DFT results

| Formula | Symmetry | System | measured | Theory | Remark | Result |
|---|---|---|---|---|---|---|
| LiGaC4N4 | P-43m | - | - | PBEsol | - | GH 3.20 GPa; Young's modulus (Voigt–Reuss–Hill average) 9.20 GPa; stiffness matrix element C11 27.58 GPa; stiffness matrix element C12 24.13 GPa; stiffness matrix element C44 4.83 GPa |
| GaAl3P3As | R3m | - | - | LDA | - | bulk modulus B 85 GPa |
| Ni3Cu3Ga2 | Pmmm | -3% (010) biaxial strain | - | HSE06 | - | DOS within ~0.2 eV of EF 0.192 states/eV per atom |
| Pb2Cd2S3Te | R3m | - | - | r2SCAN | - | electron band mass 0.75 m₀ |
| MgPtAu6 | I4/mmm | - | - | EAM (force field) | - | bulk modulus B 149 GPa |
| body-centered tetragonal niobium(IV) oxide | I41/a | +0.5% (001) biaxial strain | - | DSH | - | calculated minimum direct band gap 1.696 eV |
| InGaS3 | Cmc21 | uniaxial strain ε = -1% along [001] | unstrained InGaS3 (P61): band gap = 2.73 eV (imaging spectroscopic ellipsometry) | HSE06+D3(BJ) | - | calculated band gap Eg 2.9 eV |
| Nb2Cu3Al | P63/mmc | - | - | vdW-DF2 | - | magnetization M 0.0 μB/atom |
| Pb3Mg2Se5 | R-3m | - | - | PBEsol | - | calculated minimum direct band gap 0.458 eV |
| xenon (Xe) | Im-3m | at 1.5 gigapascals | - | PET-OMAD-S+D3(BJ) (machine-learned potential) | - | average volume per atom 45 Å³/atom |
| MgPb3S2SeTe | I4mm | - | - | PBEsol | - | directional harmonic mean hole mass ⟨1/mh*⟩⁻¹ 0.193 m₀ |
| VMn3Pd12 | P4/mmm | - | - | PBEsol | - | heat of formation -0.2 eV atom⁻¹ |
| RbCrSnSe4 | P1 | P1 order with 67% unlike pairs | - | HSE06 | - | calculated band gap Eg 1.0 eV |
| InSnO3 | P-31m | -0.8% (0001) biaxial strain | - | PBEsol | - | calculated band gap Eg 1.0 eV |
| KTlO | C2/m | - | - | GW (G₀W₀@HSE06) | - | calculated minimum direct band gap 3.059 eV |
| Mg2AgAu3Zn10 | Cm | - | - | r2SCAN | - | average volume per atom 16 Å³/atom |
| Sr4PdAg3 | R-3m | - | - | HSE06 | - | calculated band gap Eg 0.0 eV |
| TaSn3SSe7 | P3m1 | -0.5% (0001) biaxial strain | - | HSE06+D3(BJ) | - | DOS within ~0.4 eV of EF 0.155 states/eV per atom; ΔE vs. the undeformed cell 0.586 meV/atom; ⟨σ∥⟩ (tension positive) -0.804 GPa |
| Ir3PtCu2 | P4mm | - | - | BLYP | - | DOS within ~0.2 eV of EF 1.028 states/eV per atom |
| Ti2Sb2TeSe | Imm2 | at 1 gigapascals | - | r2SCAN | - | DOS within ~0.2 eV of EF 0.194 states/eV per atom |
| Ta2CoCu | I4/mmm | - | - | r²SCAN+rVV10 | - | DOS within ~0.2 eV of EF 0.807 states/eV per atom |
| chalcopyrite zinc silicon diarsenide | - | uniaxial strain ε = +1.2% along [001] | unstrained ZnSiAs2 (chalcopyrite, I-42d): band gap = 1.7 eV (300 K, direct) | HSE06 | - | calculated band gap Eg 1.9 eV |
| Mn2Co2Nb2O9 | P1 | - | - | PBE+U | - | average volume per atom 12 Å³/atom |
| ZnPbHg4S2Se4 | Cm | - | - | PET-OMat-S (machine-learned potential) | without LO-TO splitting | highest phonon wavenumber at q = 0 (without LO–TO splitting) 271 cm⁻¹ |
| LiHg2GaTe4 | I-4 | - | - | r2SCAN | - | calculated minimum direct band gap 0.888 eV |
| aluminium tetraoxycarbide (Al4CO4) | Cmc21 | +2% (001) biaxial strain | - | LDA | - | calculated band gap Eg 3.7 eV |
| Mg6Te5Se | C2/m | uniaxial strain ε = -1.2% along [010] | - | r2SCAN | - | average volume per atom 25 Å³/atom |
| Cs4TaNb3N8 | P-4 | - | - | r2SCAN | - | heat of formation -1.1 eV atom⁻¹ |
| Ta2Co8NiGa | P3m1 | - | - | TM | doubtful: it includes the strain energy of another functional's geometry | heat of formation -0.1 eV atom⁻¹ |
| MgHgZn2Te2Se2 | P1 | - | - | MACE-MPA-0 (machine-learned potential) | - | heat of formation -0.6 eV atom⁻¹ |
| Co5PdFe2 | R3m | - | - | r2SCAN | - | average volume per atom 12 Å³/atom |
| Rb2SrCaAsP | Pm | uniaxial ε_[100] = +3%, ε⊥ = 0 | - | r2SCAN | - | electron band mass 0.26 m₀ |